Simulation summary

[PBE+D3(BJ)] HfZrBr4Cl4 in P2: average volume per atom = 30.0 A^3/atom
[MACE-MPA-0 (machine-learned potential)] MgZn3Sn2O8 in Pm: average volume per atom = 12.0 A^3/atom
[PET-MAD-S 1.6 (machine-learned potential)] ordered GaAs0.75Sb0.25 in Pmm2: average volume per atom = 24.2 A^3/atom
[PBEsol] InGa4AlN6 in P3: average volume per atom = 11.8 A^3/atom
[PW91] ordered Ti1.5Zr1.5N2 in Cm: average volume per atom = 13.2 A^3/atom
[PBE] CdBa in Pm-3m: average volume per atom = 38.6 A^3/atom
[MEAM (force field)] L10 PtCo: average volume per atom = 13.5 A^3/atom [experiment: volume = 13.34 Å³/atom (diffraction)]
[GFN1-xTB (tight binding)] Si4CSn3 in Pm: average volume per atom = 21.2 A^3/atom
[PBE+D3(BJ)] InGaSSe in P-3m1: average volume per atom = 25.2 A^3/atom
[PBEsol] Co12IrPd3 in P-6m2: average volume per atom = 11.6 A^3/atom
[MACE-MPA-0 (machine-learned potential)] HfAl2O5 in Cmcm: average volume per atom = 11.3 A^3/atom
[PBE] bismuth oxytelluride in I4/mmm: average volume per atom = 20.9 A^3/atom